Computed values

DFT (r2SCAN) predicts that a neutral Al vacancy defect (site 2 of 4) in monoclinic Al4In2P5Sb in No. 8 (36-atom cell) has an average outward relaxation of the first-neighbor shell around the defect of 0.007 Å and a largest host-atom relaxation distance of 0.526 Å.
DFT (r2SCAN) gives orthorhombic ordered Cd0.75Hg0.25S in No. 38 an electron effective mass m* of 0.11 m_e.
DFT (r2SCAN) gives a Rh substitutional on Ge (site 1 of 2) in trigonal GePt2 in No. 157 (1 in 9) a substitutional energy of 2.5 eV.
r2SCAN+D3(BJ) predicts that Hf substituting for Ta in Li2TaBiO6 in R3 (1 in 7) has a total magnetic moment per cell of 1 μB and a largest local spin magnetic moment μ_spin of 0.055 μB.
HSE12s gives tetragonal ordered W0.625Mo0.375 in No. 123 (remark: doubtful) a D(E) averaged from about 0.2 eV below to about 0.2 eV above E_F of 0.391 states/eV per atom.
DFT (r2SCAN) gives a Ni substitutional on Pt in pyrite-type platinum diphosphide (1 in 8) a substitutional energy of 1.4 eV.
DFT (PBEsol) predicts that rhombohedral Co4Fe in No. 166 has a formation energy of 0.1 eV/atom.
hybrid DFT (HSE06) predicts that the (001) surface of tetragonal Mn3Ni2 in No. 123 (7.6 Å film) has a work function φ of 3.8 eV.
mBEEF predicts that the (110) surface of Sc2FePt in P4/mmm (9.0 Å film) has a work function φ of 3.6 eV.
HSE12s predicts that the (100) surface of tetragonal InPO4 (indium orthophosphate) in No. 82 (7.8 Å film) has an ionization potential (IP) of 9.9 eV.
DFT (r2SCAN) gives the (101) surface of SrRhGa in P4/nmm (11.2 Å film) a γ_surf of 1.1 J/m^2.
DFT (PBEsol) gives the (001) surface of monoclinic FePdSb4 in No. 14 (9.6 Å film) a mean distance to the closest neighbouring atom of 2.536 Å, a geometric slab thickness excluding atomic radii of 7.486 Å and a minimum nearest-neighbour distance of 2.442 Å.
M06-HF gives chalcopyrite CGSe a calculated largest eigenvalue gap in the neighborhood of the Fermi level of 7.027 eV and a calculated energy of the lowest unoccupied state relative to the highest occupied state of 7.027 eV. Experimentally, CuGaSe2 (I-42d) has a band gap of 1.67 eV (chalcopyrite, direct).
DFT (r2SCAN) gives the (110) surface of zircon-type scandium orthovanadate in No. 141 (9.6 Å film) a calculated minimum direct band gap of 2.898 eV. Experimentally, bulk ScVO4 (I41/amd) has an optical gap of 3.49 eV (77 K, lowest band of the luminescence excitation spectrum).
r2SCAN+D3(BJ)+SOC gives the (11-20) surface of rhombohedral AlCuMo2Ru4 in No. 166 (6.4 Å film) a work function φ of 4.8 eV.
r2SCAN+SOC predicts that orthorhombic Al2Ba3Sn2 in No. 71 has a D(E) averaged from about 0.2 eV below to about 0.2 eV above E_F of 0.328 states/eV per atom.
DFT (r2SCAN) predicts that the (11-20) surface of trigonal HfN4TiZr2 in No. 156 (7.7 Å film) has a γ_surf of 2.6 J/m^2.
PBEsol+D3 gives the (100) surface of tetragonal Al2GaIn2Sb5 in No. 119 (8.9 Å film) a calculated minimum direct band gap of 0.689 eV.
DFT (r2SCAN) gives A15 Cr3Ru a volume of 12 Å³ per atom.
WC predicts that GdAgCu4 in F-43m has a D(E) averaged from about 0.4 eV below to about 0.4 eV above E_F of 0.503 states/eV per atom, a spin polarization near the Fermi level of -11.43 % and a largest local spin magnetic moment μ_spin of 6.969 μB.
HSE12 gives the (11-20) surface of hexagonal BiN2SnTi4 in No. 187 (8.0 Å film) (remark: doubtful: it includes the strain energy of another functional's geometry) a γ_surf of 1.3 J/m^2.
DFT (r2SCAN) gives orthorhombic Ga2In5Sb7 in No. 22 a formation energy of 0.0 eV/atom.
DFT (PBEsol) predicts that the (010) surface of monoclinic Al2Ca3Ge4 in No. 12 (8.2 Å film) has a work function φ of 3.6 eV.
DFT (r2SCAN) gives the (10-11) surface of trigonal O6PbRu2 in No. 162 (13.4 Å film) a γ_surf of 0.5 J/m^2.
SevenNet-l3i5 (machine-learned potential) predicts that the (110) surface of tetragonal GeRh2Zn in No. 123 (4.2 Å film) has a γ_surf of 1.0 J/m^2.
hybrid DFT (HSE06) gives monoclinic Hf4N8Nb3Ta in No. 6 a D(E) averaged from about 0.4 eV below to about 0.4 eV above E_F of 0.182 states/eV per atom.
DFT (PBEsol) predicts that orthorhombic ordered CdS0.25Se0.75 in No. 38 has a formation energy of -0.6 eV/atom.
DFT (PBEsol) predicts that monoclinic C6Hf3Nb2Ta in No. 12 (remark: without LO-TO splitting) has a top zone-centre optical mode of 704 cm-1.
DFT-LDA gives a neutral S-on-Se antisite in orthorhombic S6Se2VW3 in No. 44 (24-atom cell, from the pure elements) (remark: doubtful: it includes the strain energy of another functional's geometry) an E_form of -0.8 eV.
DFT-LDA gives a neutral Sn vacancy defect (site 2 of 5) in monoclinic ordered Sn0.5Ge0.4Si0.1 in No. 8 (30-atom cell, from the pure elements) (remark: doubtful: it includes the strain energy of another functional's geometry) an E_form of 1.9 eV.
WC predicts that the (100) surface of monoclinic CGe11 in No. 5 (12.2 Å film) (remark: doubtful: it includes the strain energy of another functional's geometry) has a γ_surf of 0.7 J/m^2.
DFT (r2SCAN) predicts that a S substitutional on Te (site 2 of 2) in orthorhombic Ag2BaTe2 in No. 62 (1 in 16) has a length of lattice vector a of 10.96 Å, a unit cell dimension b of 4.608 Å, a unit-cell parameter c of 11.88 Å, an average distance from the dopant site to its 4 nearest neighbors of 2.667 Å and a change in average atomic volume of -1.213 %.